Computed values

Task: estimate the DFT (r2SCAN) result for SnSb2Se2Te2 in R-3m (+0.8% biaxial strain in the (0001) plane).
Answer: volume 28.8 Å³/atom

Q: What does DFT-PBEsol give for tetragonal La (lanthanum metal) in I4/mmm, No. 139?
A: The volume is 33.8 Å³/atom.
Experimentally, La (Fm-3m) has a volume of 37.13 Å³/atom (diffraction).

Task: estimate the DFT-PBE result for MnFeNi in I4mm (remark: not the ground state).
Answer: volume 11.1 Å³/atom

Q: What does DFT-PBEsol give for cubic gallium(III) antimonide?
A: The volume is 28.5 Å³/atom.

Q: What does PBE+D3(BJ) give for hexagonal WMoS4 in P-6m2, No. 187 ((0001) in-plane biaxial strain of +1%)?
A: The volume is 17.6 Å³/atom.

Q: What does PBE+U give for monoclinic Na3Cr2FeO6 in C2/m, No. 12?
A: The volume is 10.8 Å³/atom.

Q: What does DFT-PBEsol give for hexagonal HfTaAl3C4 in P-6m2, No. 187 ([1-100] axis strained uniaxially by +0.8%)?
A: The volume is 11.3 Å³/atom.

Q: What does DFT-PBEsol give for Mg3CdO4 in Pm-3m (-1% biaxial strain in the (110) plane)?
A: The volume is 10.5 Å³/atom.